Yb-Cu-In compound Yb2Cu2In in P4/mbm, #127 by r2SCAN meta-GGA -> atomic volume 21 Å^3/atom
LaThB2C2 in P21/m, #11, (11-1) surface plane by r2SCAN meta-GGA -> vacuum work function 2.6 eV
Σ5(210) grain boundary in tantalum with segregated beryllium by VASP (PBEsol) -> GB energy 0.307 J/m2, segregation energy of the least favorably bound solute -1.89 eV, grain boundary excess length 0.524 Å
LaTeBr in Pnma, #62 by r2SCAN meta-GGA -> theoretical density 6.23 g cm⁻³, signed distance to the hull of all other phases (positive above) 8 meV per atom, E_coh 4.58 eV atom⁻¹
C-terminated 3C-SiC(111) surface with 2/3 ML H and 1/3 ML CH3 at a strain of −1% by GGA-PBEsol (remark: counted from the hydrogen-terminated face) -> induced surface stress 0.329 N/m
Na-Yb compound Na2Yb3 in P-3m1, #164, spin-restricted by r²SCAN+rVV10 -> calculated band-gap energy 0.0 eV
Sr-Pt compound SrPt in Cmcm, #63 by r²SCAN+rVV10 -> magnetic moment 0.0 μ_B/atom
rhombohedral SrUO4 by HSE06 hybrid DFT -> calculated band-gap energy 3.6 eV
NaBS2 in R-3c, #167 by r2SCAN meta-GGA -> atomic volume 20 Å^3/atom; vs expt.: volume = 20.65 Å³/atom (diffraction)
1.5-µm-thick GeSi layer doped at 1 × 10¹⁵ cm⁻³ by VASP (PBE) -> VBR 31.7 V, e⁻ drift velocity at breakdown 0.838 10⁷ cm/s, field for a hole ionization rate of 10⁴ cm⁻¹ 0.227 MV/cm
GaN grown in a hydrogen ambient (10^0 bar, 800 °C, anion share 1) with Mg at a doping level of 10^15.5 cm⁻³ and given a post-growth anneal at 800 °C by HSE (33% exact exchange) (remark: hydrogen from H2 or its compound with the anion, whichever gives it the lower chemical potential) -> acceptor binding energy 0.461 eV
Th2N2SeBr in Cmce, #64 by r2SCAN meta-GGA -> ΔEf -2.0 eV atom⁻¹
cesium mercury oxide (Cs2HgO2) in I4/mmm, #139 by HSE06 hybrid DFT -> bandgap calculated with the HSE06 hybrid functional 3.44 eV
lithium radium barium hydride (Li2RaBaH6) in P4/mmm, #123 by r2SCAN meta-GGA -> ΔEf -0.6 eV atom⁻¹
TaNb4Te3S in Cm, #8 by r²SCAN+rVV10 -> theoretical density 8.78 g cm⁻³, signed distance to the hull of all other phases (positive above) 73 meV per atom, E_coh 5.65 eV atom⁻¹, total density of states (TDOS) at EF 0.51 per eV per atom
Pd(111) at 200 °C by RPBE harmonic vibrations -> ν(M–CO) of atop CO 446 cm^-1